Computed values

## B2 RhHo
r2SCAN meta-GGA results
average volume per atom: 19.4 Å³ per atom
experimental value: volume 19.44 Å³/atom (diffraction)

## Ni₂Fe₇ (P-3m1, No. 164)
r2SCAN meta-GGA results
average volume per atom: 11.6 Å³ per atom

## ThCr2Si2-type Co₂NpSi₂
r2SCAN meta-GGA results
average volume per atom: 14.7 Å³ per atom

## hexagonal Al₄SiC₄
r²SCAN+rVV10 results
average volume per atom: 11.1 Å³ per atom
experimental value: volume 11.20 Å³/atom (298 K, diffraction)